DFT results

With r2SCAN+D4, we obtain for LiI3 [P-62m] (no spin) a volume of 39 A^3/atom. Calculations on Sc2InC MAX phase with r2SCAN meta-GGA yield a volume of 19 A^3/atom. With r2SCAN meta-GGA, we obtain for Ba3TiS4F2 [P-1] a volume of 27 A^3/atom. Calculations on SnWO4 [C2/c] with r2SCAN+rVV10 yield a volume of 14 A^3/atom. In the lab, SnWO4 (Pnna) shows a volume of 13.65 Å³/atom (diffraction). Calculations on RuPdAl2 [Fm-3m] with DFT (PBEsol) yield a volume of 13 A^3/atom. With r2SCAN+rVV10, we obtain for K2WSe4 [Pnma] a volume of 31 A^3/atom. Calculations on Cu2ZnGeO4 [Pmn21] with r2SCAN+rVV10 yield a volume of 11 A^3/atom. With r2SCAN meta-GGA, we obtain for Ca4CdO5 [P4/nmm] a volume of 14 A^3/atom. With r2SCAN meta-GGA, we obtain for LaZnAsO [R-3m] a volume of 19 A^3/atom. With r2SCAN meta-GGA, we obtain for SrZnSnSe4 [I222] a volume of 28 A^3/atom. With DFT (PBE), we obtain for LaBeI [P-3m1] a volume of 32 A^3/atom. With r2SCAN+rVV10, we obtain for CsTa(PO4)2 [P-3] a volume of 16 A^3/atom. With r2SCAN+rVV10, we obtain for Zn3Al2Sb2Te3 [P1] a volume of 29 A^3/atom. Calculations on Ca2Pd2Ge [P4/mbm] with r2SCAN meta-GGA yield a volume of 21 A^3/atom. With r2SCAN meta-GGA, we obtain for Cu2MoTe4 [I-42m] a volume of 29 A^3/atom. Calculations on SbBO4 [I-4] with r2SCAN meta-GGA yield a volume of 13 A^3/atom.